DFT results

LDA run on tetragonal Al₂BiScO₆ (P4/mmm) finished: modulus of rigidity (Hill average) = 133.9 GPa, E_VRH = 334.7 GPa, stiffness matrix element C11 = 394.0 GPa, stiffness matrix element C12 = 147.4 GPa, stiffness matrix element C13 = 132.3 GPa
PBE+D3(BJ) run on δ-HAlO₂ (Pnnm) finished: modulus of rigidity (Hill average) = 161.2 GPa, E_VRH = 387.6 GPa, total-energy difference E − E_Pnma = 27.40 meV atom⁻¹; vs lab value: HAlO2 (Pmn21): shear modulus 145.2 GPa (single crystal, Brillouin scattering)
PBE+D3(BJ) run on trigonal SnSSe (P3m1) finished: modulus of rigidity (Hill average) = 22.06 GPa, E_VRH = 54.67 GPa, stiffness matrix element C11 = 114.0 GPa, stiffness matrix element C12 = 31.05 GPa, stiffness matrix element C13 = 14.09 GPa
PET-OMat-S (machine-learned potential) run on monoclinic Pd₄GeSi₃ (Pm) finished: modulus of rigidity (Hill average) = 48.38 GPa, E_VRH = 129.8 GPa, polycrystalline Poisson's ratio ν (Hill average) = 0.342, longitudinal acoustic velocity (polycrystalline average) = 5.072 km/s, polycrystalline transverse sound velocity = 2.487 km/s, elastic Debye temperature θ_D = 333.8 K
PBEsol run on monoclinic Zn₂CdSTe₂ (Cm) finished: modulus of rigidity (Hill average) = 21.96 GPa, E_VRH = 57.89 GPa, polycrystalline Poisson's ratio ν (Hill average) = 0.318, longitudinal acoustic velocity (polycrystalline average) = 3.855 km/s, polycrystalline transverse sound velocity = 1.992 km/s
MACE-MPA-0 (machine-learned potential) run on monoclinic GaAlSc₂O₆ (Cm) finished: modulus of rigidity (Hill average) = 59.26 GPa, E_VRH = 156.6 GPa, polycrystalline Poisson's ratio ν (Hill average) = 0.322, longitudinal acoustic velocity (polycrystalline average) = 7.375 km/s, polycrystalline transverse sound velocity = 3.782 km/s, elastic Debye temperature θ_D = 561.6 K
PBEsol run on tetragonal SnHf₂SiO₈ (I-4m2) finished: modulus of rigidity (Hill average) = 68.60 GPa, E_VRH = 185.8 GPa, stiffness matrix element C11 = 329.0 GPa, stiffness matrix element C12 = 126.4 GPa, stiffness matrix element C13 = 144.2 GPa
PET-OMat-S (machine-learned potential) run on Sc3CoBC3 (Cm) finished: modulus of rigidity (Hill average) = 100.7 GPa, E_VRH = 250.7 GPa
PET-MAD-S 1.6 (machine-learned potential) run on monoclinic Pb₇S₂Se₅ (C2/m) finished: modulus of rigidity (Hill average) = 23.51 GPa, E_VRH = 60.92 GPa
EAM (force field) run on TaWCo6 (P4/mmm) finished: modulus of rigidity (Hill average) = 53.57 GPa, E_VRH = 148.3 GPa, stiffness matrix element C11 = 234.8 GPa, stiffness matrix element C12 = 193.1 GPa, stiffness matrix element C13 = 207.8 GPa, stiffness matrix element C33 = 232.8 GPa
PBEsol run on tetragonal NbAs (I4₁md) (remark: doubtful) finished: modulus of rigidity (Hill average) = 73.14 GPa, E_VRH = 193.0 GPa, stiffness matrix element C11 = 289.7 GPa, stiffness matrix element C12 = 149.1 GPa, stiffness matrix element C13 = 132.1 GPa, stiffness matrix element C33 = 217.7 GPa
r2SCAN+rVV10 run on MgCr2Te4 (Fd-3m), at 5 GPa finished: modulus of rigidity (Hill average) = 19.74 GPa, E_VRH = 54.52 GPa, stiffness matrix element C11 = 90.55 GPa, stiffness matrix element C12 = 69.18 GPa, stiffness matrix element C44 = 29.74 GPa, largest local magnetic moment (spin contribution) = 3.227 Bohr magnetons
SevenNet-0+D3(BJ) (machine-learned potential) run on hexagonal H₂CdO₂ finished: modulus of rigidity (Hill average) = 19.26 GPa, E_VRH = 51.02 GPa, stiffness matrix element C11 = 98.00 GPa, stiffness matrix element C12 = 53.32 GPa, stiffness matrix element C13 = 24.10 GPa, stiffness matrix element C33 = 61.23 GPa
PBE run on elpasolite BiNaCs₂F₆ finished: modulus of rigidity (Hill average) = 15.61 GPa, E_VRH = 39.91 GPa, stiffness matrix element C11 = 50.45 GPa, stiffness matrix element C12 = 19.70 GPa, stiffness matrix element C44 = 15.78 GPa
PET-OMat-S (machine-learned potential) run on monoclinic MnCrCdO₄ (C2/c) finished: modulus of rigidity (Hill average) = 47.83 GPa, E_VRH = 129.2 GPa, polycrystalline Poisson's ratio ν (Hill average) = 0.350, longitudinal acoustic velocity (polycrystalline average) = 6.145 km/s, polycrystalline transverse sound velocity = 2.951 km/s, elastic Debye temperature θ_D = 428.6 K
MACE-MPA-0 (machine-learned potential) run on trigonal ZnHg₂S₃ (P3m1) finished: modulus of rigidity (Hill average) = 17.65 GPa, E_VRH = 47.61 GPa, stiffness matrix element C11 = 78.09 GPa, stiffness matrix element C12 = 37.66 GPa, stiffness matrix element C13 = 35.82 GPa, stiffness matrix element C33 = 98.85 GPa
PBEsol+D3(BJ) run on ZnCd3Se4 (P-43m) finished: modulus of rigidity (Hill average) = 17.36 GPa, E_VRH = 47.56 GPa, stiffness matrix element C11 = 74.09 GPa, stiffness matrix element C12 = 54.24 GPa, stiffness matrix element C44 = 25.25 GPa
MACE-MPA-0 (machine-learned potential) run on tetragonal HfPbBa₂O₆ (P4/mmm) finished: modulus of rigidity (Hill average) = 73.10 GPa, E_VRH = 185.1 GPa, stiffness matrix element C11 = 228.7 GPa, stiffness matrix element C12 = 89.54 GPa, stiffness matrix element C13 = 75.45 GPa, stiffness matrix element C33 = 249.3 GPa
LDA run on GaAl2Sb3 (I-4m2) finished: modulus of rigidity (Hill average) = 32.98 GPa, E_VRH = 82.79 GPa, stiffness matrix element C11 = 106.2 GPa, stiffness matrix element C12 = 22.28 GPa, stiffness matrix element C13 = 40.84 GPa
PBEsol run on B2 AlIr (Pm-3m) finished: modulus of rigidity (Hill average) = 100.5 GPa, E_VRH = 265.6 GPa, stiffness matrix element C11 = 331.5 GPa, stiffness matrix element C12 = 208.0 GPa, stiffness matrix element C44 = 139.2 GPa
r2SCAN run on rhombohedral AlGa₃N₄ (R-3m) finished: modulus of rigidity (Hill average) = 174.4 GPa, E_VRH = 425.4 GPa, stiffness matrix element C11 = 542.5 GPa, stiffness matrix element C12 = 132.9 GPa, stiffness matrix element C13 = 81.92 GPa
PBE run on trigonal Bi₂Mg₂Ca (P-3m1) finished: modulus of rigidity (Hill average) = 22.40 GPa, E_VRH = 55.47 GPa, stiffness matrix element C11 = 67.90 GPa, stiffness matrix element C12 = 23.96 GPa, stiffness matrix element C13 = 18.98 GPa
MACE-MPA-0 (machine-learned potential) run on NbTa2C3 (P-3m1) finished: modulus of rigidity (Hill average) = 203.4 GPa, E_VRH = 515.1 GPa, stiffness matrix element C11 = 627.0 GPa, stiffness matrix element C12 = 220.3 GPa, stiffness matrix element C13 = 254.4 GPa, stiffness matrix element C33 = 592.0 GPa
r2SCAN run on cubic SnNF (F-43m) finished: modulus of rigidity (Hill average) = 86.69 GPa, E_VRH = 222.1 GPa, stiffness matrix element C11 = 401.8 GPa, stiffness matrix element C12 = 52.75 GPa, stiffness matrix element C44 = 52.03 GPa